Computed values

We ran r²SCAN on L10 NiFe (under uniaxial strain of +3% in the [100] direction, other dimensions fixed) and found that its magnetic moment is 1.80 μB per atom. In the lab, unstrained Fe0.5Ni0.5 (alloy, Fm-3m) shows a saturation moment per atom of 1.65 μB (magnetisation).
When α-Sr2VO4 (I4/mmm, #139) (+2.4% isotropic strain within the (100) plane) is calculated with PBEsol, the lowest optical phonon at the zone centre (negative if imaginary) is 114.1 cm⁻¹.
We ran HSE06 on LaRu2Ga2C (P4/mmm, #123) and found that its density of states within about 0.2 eV of the Fermi level is 0.509 states/eV per atom.
When AlCrO2Cl2 (Pmm2, #25) is calculated with HSE06+D3, the density is 3.208 g/cm³, the mean distance to the nearest neighbour is 2.054 Å, the lattice constant a is 3.141 Å, the lattice constant b is 3.757 Å, the lattice constant c is 7.979 Å and the mean distance from the Cr site to its 6 nearest neighbours is 2.090 Å.
We ran PBEsol on IrPtCu2Al4 (P3m1, #156) and found that its elastic constant C33 is 272.8 GPa, its elastic constant C44 is 54.67 GPa, its Poisson's ratio (Hill average) is 0.364, its longitudinal speed of sound in a polycrystal is 5.026 km/s, its transverse speed of sound in a polycrystal is 2.323 km/s and its elastic Debye temperature is 319.7 K.
When Cs3RbAg2Bi2 (Pm) is calculated with WC (remark: doubtful: it includes the strain energy of another functional's geometry), the formation energy is -0.31 eV per atom.
When Ag2Ga2SeTe3 (C2, #5) is calculated with r²SCAN, the lowest optical phonon at the zone centre (negative if imaginary) is 28.35 cm⁻¹.
We ran PBEsol on calcite-type LuBO3 and found that its bulk modulus is 155 GPa.
When GeSi (Iba2, #45) is calculated with HSE06, the density of states within about 0.2 eV of the Fermi level is 0.028 states/eV per atom.
We ran HSE06 on NiAuAgIn2 (P3m1, #156) and found that its lowest optical phonon at the zone centre (negative if imaginary) is 56.55 cm⁻¹.
When zircon-type LuVO4 (I4_1/amd, #141) (uniaxial strain ∥ [001]: -1.2%) is calculated with HSE06, the computed smallest direct gap is 4.522 eV. When unstrained LuVO4 (I41/amd) is measured, the band gap is 3.76 eV (optical absorption).
When Zr2N2O (I4/mmm, #139) (+0.8% isotropic strain within the (001) plane) is calculated with SevenNet-l3i5 (machine-learned potential), the volume is 18.5 Å³ per atom.